Calculated properties

LaScTl2Se4 in P2/m by HSE -> calculated largest energy gap near the Fermi level 1.476 eV, calculated ε(lowest unoccupied) − ε(highest occupied) 1.476 eV
monoclinic GeSi5 in Cc, monoclinic, B replacing Si (site 3 of 5), on 1 of 60 sublattice sites by GGA-PBEsol -> calculated largest energy gap near the Fermi level 0.411 eV, calculated ε(lowest unoccupied) − ε(highest occupied) 0.000 eV
trigonal YTlGeBr6 in P312, trigonal, neutral Br interstitial, 27-atom host supercell by GGA-PBEsol -> calculated largest energy gap near the Fermi level 2.607 eV, calculated ε(lowest unoccupied) − ε(highest occupied) 0.000 eV
Ba3NiO4 in R-3c, Co substituting for Ni, 1 in 4 by GGA-PBEsol -> calculated largest energy gap near the Fermi level 0.514 eV, calculated ε(lowest unoccupied) − ε(highest occupied) 0.000 eV
alpha-quartz SiO2 in P3221 by LC-ωPBE -> calculated largest energy gap near the Fermi level 13.50 eV, calculated ε(lowest unoccupied) − ε(highest occupied) 13.50 eV; vs observed: band gap = 8.9 eV (hexagonal, direct)
M'-YTaO4 in P2/c, Mo substituting for Ta, 1 in 4 by GGA-PBEsol -> calculated largest energy gap near the Fermi level 2.489 eV, calculated ε(lowest unoccupied) − ε(highest occupied) 0.218 eV; vs observed: YTaO4 (P2/c): optical gap = 5.1 eV (at an unstated temperature, from absorption and luminescence, on a powder)
rhombohedral Cd2Zn2S3Te in R3m, rhombohedral by B3LYP -> calculated largest energy gap near the Fermi level 0.834 eV, calculated ε(lowest unoccupied) − ε(highest occupied) 0.834 eV
trigonal Ge6SSe4Te in P3m1, trigonal by DFT-LDA -> calculated largest energy gap near the Fermi level 0.269 eV, calculated ε(lowest unoccupied) − ε(highest occupied) 0.269 eV